NaLiMnS2 (Cm) / DFT-LDA (remark: doubtful: it includes the strain energy of another functional's geometry) / formation energy -0.94 eV per atom
Ge2H6O2S (Cmcm) / rVV10 / formation energy -0.17 eV per atom
VNi5Cu2 (I4/mmm) / OFR2 (remark: doubtful: it includes the strain energy of another functional's geometry) / formation energy -0.12 eV per atom
Cu3Se2 (R32) / optB86b-vdW / formation energy -0.09 eV per atom [expt.: Cu3Se2 (P-421m): formation enthalpy -98.9 kJ/mol (powder, 298.15 K, calorimetry)]
K2AgAuS2 (Ama2) / PET-OMat-S (machine-learned potential) / formation energy -0.65 eV per atom
Cd3Mg3S2Te4 (P3m1) / hybrid DFT (HSE06) / formation energy -0.87 eV per atom
Ni7LiCu4 (Pmm2) / hybrid DFT (HSE06) (remark: doubtful: it includes the strain energy of another functional's geometry) / formation energy 0.01 eV per atom
ScGe2BiTe5 (R3m) / rev-vdW-DF2 / formation energy -0.42 eV per atom
Y2CoCrO6 (R-3) / DFT (PBEsol) / formation energy -2.58 eV per atom
NaBrF6 (R-3m) / DFT-LDA / formation energy -1.65 eV per atom
Zr6WPd (I4/mmm) / SevenNet-0 (machine-learned potential) / formation energy -0.10 eV per atom
Sr2NF (Fd-3m) / SevenNet-l3i5+D3(BJ) (machine-learned potential) / formation energy -2.02 eV per atom
1T-SiTe2 / rVV10 / formation energy 0.13 eV per atom
BaPbHgO2Br2 (Cm) / hybrid DFT (HSE06) / formation energy -1.53 eV per atom
LaPd (Pnma) / BEEF-vdW / formation energy -0.83 eV per atom [expt.: LaPd (Cmcm): formation enthalpy -150 kJ/mol (298 K, high temperature calorimetry)]
C2HgN2S2 (C2/m) / DFT-LDA (remark: doubtful: it includes the strain energy of another functional's geometry) / formation energy 0.30 eV per atom [expt.: formation enthalpy 200.8 kJ/mol (298.15 K)]